Simulation summary

Calculations on In in Cmce, orthorhombic with r²SCAN yield a volume of 28.9 Å³ per atom. In the lab, In (I4/mmm) shows a volume of 25.49 Å³/atom (diffraction). With r²SCAN, we obtain for WRh2Ir in Ama2 a volume of 14.2 Å³ per atom. With r²SCAN, we obtain for Eu3Mg5Si5 in Pnma, orthorhombic a volume of 22.1 Å³ per atom. Calculations on SrPdIn6 in P4/mmm, tetragonal with r²SCAN yield a volume of 26.0 Å³ per atom.